Simulation summary

formula  space group  system  method  remark  result  observed
tetragonal MgIrCu<sub>2</sub>  P4/mmm, #123  -  DFT-r2SCAN  -  V/N 13.3 Å^3/atom  -
cubic Pt<sub>3</sub>Cd  Pm-3m, #221  under biaxial strain of -1.6% in the (001) plane  GAM  -  wavenumber of the lowest-lying optical phonon at the Brillouin zone centre (negative if imaginary) 119.9 cm⁻¹  -
orthorhombic silicon ditelluride (SiTe<sub>2</sub>)  Ibam, #72  under biaxial strain of -1.5% in the (001) plane  vdW-DF3-opt1  -  wavenumber of the lowest-lying optical phonon at the Brillouin zone centre (negative if imaginary) 52.89 cm⁻¹  -
orthorhombic Zn<sub>2</sub>Cd<sub>3</sub>In<sub>2</sub>S<sub>8</sub>  F222, #22  -  r²SCAN+D3(BJ)-ATM  -  hole effective mass (harmonic mean over directions) 0.569 mₑ  -
tetragonal Ti<sub>2</sub>Co  I4/mcm, #140  -  rVV10  -  density of states within about 0.4 eV of the Fermi energy 1.446 states/eV per atom  -
MoRh6Ga  P4/mmm  -  DFT-r2SCAN  -  phonon-limited basal-plane resistivity at 300 K 14.33 uOhm cm; phonon-limited resistivity along the c axis at 300 K 16.25 uOhm cm; electron-phonon interaction constant lambda 0.350; mean free path of electrons at 300 K 6.788 nm  -
alpha-VIr  -  uniaxial strain ε = -0.5% along [100]  DFT-HSE06  -  V/N 13.4 Å^3/atom  unstrained VIr (Cmmm): volume 13.67 Å³/atom (diffraction)
trigonal Sc<sub>2</sub>S  P-3m1, #164  -  DFT-r2SCAN  -  V/N 20.8 Å^3/atom  -
trigonal In<sub>2</sub>Ga<sub>3</sub>AlN<sub>6</sub>  P3m1, #156  -  DFT-PBEsol  -  hole effective mass (harmonic mean over directions) 0.470 mₑ; G<sub>VRH</sub> 82.22 GPa; Hill Young's modulus E<sub>H</sub> 211.8 GPa; C<sub>11</sub> 279.6 GPa; C<sub>12</sub> 111.6 GPa  -
tetragonal Zn<sub>2</sub>InAl<sub>2</sub>  I4/mmm, #139  -  DFT-PBEsol  -  bulk resistivity at room temperature 7.5 uOhm cm  -
Li2LaBiTe4  P2/m  -  DFT-PBEsol  -  formation energy from the elements -0.92 eV per atom  -
K2PtSb2  Cmcm  -  r²SCAN+SOC  doubtful  hole effective mass (harmonic mean over directions) 1.195 mₑ  -